Simulation summary

crystal & space group & case & measured & functional & remark & result \\
\hline
Nb6MoRu & Pmmm & - & - & GGA-PBEsol & - & average DOS within approximately ±0.2 eV of the Fermi level 0.663 states/eV per atom \\
moganite (silicon dioxide) & - & (010) biaxial strain, ε = +1.6% & unstrained SiO2 (C2/c): volume 12.67 Å³/atom (298 K, diffraction) & non-SCC DFTB (tight binding) & - & volume per atom 13.1 A^3/atom \\
FePSe & P21/c & -0.75% uniaxial strain along [001] & - & GGA-PBEsol & - & volume per atom 14.1 A^3/atom \\
Hg3ZnS2Te2 & P3m1 & - & - & GGA-PBEsol & - & enthalpy of formation -0.24 eV/atom \\
HfMn2Cu & P4/mmm & - & - & PET-OMat-S (machine-learned potential) & - & C44 64.44 GPa; Voigt-Reuss-Hill Poisson ratio ν_VRH 0.321 \\
YAgSSe & P21 & - & - & mTASK & - & harmonic average of the effective mass of holes over crystal directions 0.598 m0 \\
Ba2ZnAsBi & P21/m & -2% biaxial strain in the (010) plane & - & r2SCAN meta-GGA & - & strain energy Es 5.608 meV atom⁻¹; average of the two in-plane principal stresses (tension taken as positive) -1.182 GPa \\
YInRu2O7 & Imma & - & - & r2SCAN meta-GGA & not the ground state & lattice parameter along the a axis 7.058 Å; cell length b 7.199 Å; lattice constant c 10.06 Å; crystallographic density Dx 6.725 g/cm^3; mean distance to the closest neighbouring atom 2.030 Å \\
AgCu4CoSn2 & Pmm2 & (010) biaxial strain, ε = -1% & - & r2SCAN meta-GGA & - & first-shell Sn bond distance (max.) 3.077 Å; out-of-plane strain ε⊥ for the (010) orientation 2.139 % \\
Ag4In3SbO4S4 & I4mm & - & - & r2SCAN meta-GGA & - & average DOS within approximately ±0.4 eV of the Fermi level 0.214 states/eV per atom \\
SrHfO3 & Cmcm & -1% uniaxial strain along [100] & - & r2SCAN meta-GGA & - & electron effective mass 0.55 m0 \\
Cu4In4Se7S & Imm2 & under uniaxial strain of -1.2% in the [010] direction & - & GGA-PBEsol & - & volume per atom 23.6 A^3/atom \\
SnGeSi & P-3m1 & - & - & rMS-RPBEl & - & calculated band gap 0.00 eV \\
W2MoPt & R-3m & - & - & BEEF-vdW & - & calculated band gap 0.00 eV \\
Cu2ZnZrS4 & Pmn21 & - & - & PET-OMat-S+D3(BJ) (machine-learned potential) & - & enthalpy of formation -0.84 eV/atom \\
Pt5Se6Te4 & P-3m1 & - & - & HSE06 hybrid DFT & - & calculated band gap 0.00 eV \\
Lu2TaNbN4O2 & Pm & - & - & GGA-PBEsol & - & static εr 26.3 \\
Y2CuAgSe4 & Pm & -1.2% biaxial strain in the (001) plane & - & GGA-PBEsol & - & volume per atom 23.4 A^3/atom \\
Y2Ni4AlGe3 & P-4m2 & under uniaxial strain of +3% in the [100] direction & - & r2SCAN meta-GGA & - & calculated band gap 0.00 eV \\
CdZnO2 & Pmmm & P = 8 GPa & - & rVV10 & - & calculated band gap 0.00 eV \\
Ba2GaTaO6 & Fm-3m & - & - & GGA-PBEsol & - & modulus of rigidity (Hill average) 90.53 GPa; Young's modulus (Voigt–Reuss–Hill average) 230.5 GPa; C11 256.9 GPa; C12 125.5 GPa; C44 112.2 GPa \\
MgY2 & I4/mmm & (100) in-plane biaxial strain of +2.25%, no out-of-plane cell relaxation & - & HSE06 hybrid DFT & - & calculated band gap 0.00 eV \\
NaPb4Ta3O12 & Im-3m & constrained to the NaBa4Ta3O12 lattice & - & vdW-DF2 & - & calculated direct gap Eg,dir 2.386 eV \\
C11H15CuCl2N2O2 & P1 & - & - & rVV10 & doubtful: the cell isn't fully relaxed & volume per atom 9.7 A^3/atom \\
BaSrHgPb & F-43m & - & - & r2SCAN meta-GGA & - & modulus of rigidity (Hill average) 19.94 GPa; Young's modulus (Voigt–Reuss–Hill average) 48.86 GPa; C11 56.89 GPa; C12 15.98 GPa; C44 19.61 GPa \\
MoPO4 & Cmcm & P = 15 GPa & - & PBEsol+SOC & not the ground state & largest local magnetic moment (spin contribution) 2.501 μB; highest atom-resolved orbital moment mL in absolute value 0.075 μB \\
PdAu2F5 & C2/m & under uniaxial strain of +1% in the [100] direction & - & r2SCAN+D3(BJ) & - & volume per atom 15.3 A^3/atom \\
BaSr3Au4Pb4 & C2/m & - & - & SevenNet-l3i5 (machine-learned potential) & - & bulk modulus K 37 GPa \\
PdAgCu3 & C2/c & - & - & r2SCAN+rVV10 & - & enthalpy of formation -0.01 eV/atom \\
SrPb3 & R-3m & - & - & rSCAN & - & average DOS within approximately ±0.4 eV of the Fermi level 0.472 states/eV per atom \\
Ba3Al2In4 & C2/m & P = 3 GPa & - & r2SCAN-L & - & average DOS within approximately ±0.2 eV of the Fermi level 0.476 states/eV per atom \\
MgSc4Ir2 & R-3m & - & - & HSE03 & - & volume per atom 19.8 A^3/atom \\